DFT results

When the Ir-Pt compound Ir2Pt (Immm, no. 71) is calculated with LDA, the volume is 14.2 Å^3/atom.
We ran SCAN+rVV10 on Pd2SiGeS8 (P-1, no. 2) and found that its volume is 18.9 Å^3/atom.
We ran SOGGA on ilmenite-type magnesium metasilicate and found that its volume is 8.8 Å^3/atom. As measured, MgSiO3 (R-3) has a volume of 8.75 Å³/atom (diffraction).
We ran r2SCAN on the Ta-Ni-Al compound Ta2NiAl3 (P63/mmc, no. 194) and found that its volume is 14.6 Å^3/atom.
When MgZrAuAg (F-43m) is calculated with SevenNet-0 (machine-learned potential), the volume is 19.1 Å^3/atom.
When Ni3N (P6322) (+1.2% biaxial strain in the (10-10) plane) is calculated with PBEsol, the volume is 9.6 Å^3/atom.
We ran BEEF-vdW on Zn4Se3Te (R3m, no. 160) and found that its volume is 25.6 Å^3/atom.
When CsCl-type RuV (+2% (110) biaxial strain) is calculated with rev-vdW-DF2, the volume is 13.6 Å^3/atom. When unstrained RuV (Pm-3m) is measured, the volume is 13.50 Å³/atom (diffraction).
When WRuIrCu (Pmmm) is calculated with mBEEF, the volume is 13.5 Å^3/atom.
When Mg3Zn2Te5 (I-4m2) is calculated with r²SCAN+rVV10, the volume is 31.2 Å^3/atom.
When MAX-phase niobium gallium carbide (+2.4% (11-20) biaxial strain) is calculated with WC, the volume is 14.6 Å^3/atom.
We ran HSE06 on yttrium hafnium arsenide (YHfAs) (P4/nmm, no. 129) and found that its volume is 22.0 Å^3/atom.
When hafnium titanium germanide (HfTi3Ge2) (Fmm2, no. 42) is calculated with PET-OMat-S (machine-learned potential), the volume is 17.2 Å^3/atom.
When rubidium silver titanium fluoride (RbAgTiF6) (P312, no. 149) is calculated with HSE06, the volume is 19.5 Å^3/atom.
We ran r2SCAN on silver iridium sulfide (AgIrS2) (R-3m, no. 166) and found that its volume is 17.5 Å^3/atom.
We ran PET-OMAD-S (machine-learned potential) on BiSeO (I4/mmm) and found that its volume is 20.3 Å^3/atom.